Simulation summary

With rev-vdW-DF2, we obtain for an isolated sheet of Cd2Sn2S3Te a calculated band-gap energy of 0.0 eV. Calculations on AlGaO3 (space group Cm) (+1% (100) biaxial strain) with PBEsol yield a cell parameter a of 11.95 Å, a b lattice parameter of 3.013 Å, a c-axis lattice parameter of 5.780 Å, a crystallographic density D_x of 4.767 g/cc, a nearest-neighbor distance averaged over all atoms of 1.832 Å and a shortest Ga–X distance (X in the first shell) of 1.827 Å. With r²SCAN, we obtain for Pd2CoHf3Ge3 (space group Amm2) (with the lattice vectors of Ti3CoPd2Ge3) a density of states within about 0.2 eV of the Fermi energy of 0.525 states/eV per atom. With MACE-MPA-0 (machine-learned potential), we obtain for Ti2HfPb3O9 (space group P4mm) an elastic stiffness coefficient c44 of 6.05 GPa and a Poisson's ratio (Hill) of 0.356. Measurements on ZnTe (F-43m) find a volume of 28.22 Å³/atom (diffraction). Calculations on ZnTe with revPBE+D3(BJ) yield an average volume per atom of 28 A^3/atom. With PBEsol, we obtain for Sn4Ag2NiPd (space group P-3m1) a crystallographic density D_x of 8.818 g/cc, a nearest-neighbor distance averaged over all atoms of 2.660 Å, a cell parameter a of 4.125 Å, a c-axis lattice parameter of 10.93 Å and a mean distance d_avg of the 8 nearest atoms from the Ag site of 2.812 Å. Calculations on ordered CsCl0.5I0.5 (space group R-3m) with RPBE (remark: without LO-TO splitting) yield an ω_max(Γ) of 88 1/cm. Calculations on Ca6As2Cl3Br3 (space group Pmmm) (-4.5% (001) biaxial strain) with PBEsol yield a hole effective mass (harmonic mean over directions) of 0.317 m0, an energy relative to the unstrained structure of 44.64 meV atom⁻¹ and a mean in-plane stress (negative in compression) of -6.256 GPa. Experiment gives GeO2 (P42/mnm) a shear modulus of 150.9 GPa (rutile, 293 K, Hill average of single-crystal elastic constants, ultrasonic pulse), a Young's modulus of 378 GPa (tetragonal, isotropic average), a C11 of 337.2 GPa (single crystal, ultrasonics), a C12 of 188.2 GPa (single crystal, ultrasonics) and a C13 of 187.4 GPa (rutile structure, 298 K). Calculations on rutile GeO2 with r²SCAN yield a G_VRH of 150.5 GPa, a Hill Young's modulus E_H of 380.9 GPa, an elastic stiffness coefficient c11 of 345.3 GPa, an elastic stiffness coefficient c12 of 209.4 GPa and an elastic stiffness coefficient c13 of 193.2 GPa. Calculations on γ-AlTi (space group P4/mmm) with PBE yield a Debye temperature Θ_D from the average sound velocity of 555.3 K. With PBEsol, we obtain for ZrTi2PbO6 (space group P4/mmm) an enthalpy of formation of -2.4 eV atom⁻¹. With PBEsol, we obtain for CoCaCl5 (space group C2/c) a max. atomic spin moment m_s of 0.618 μ_B.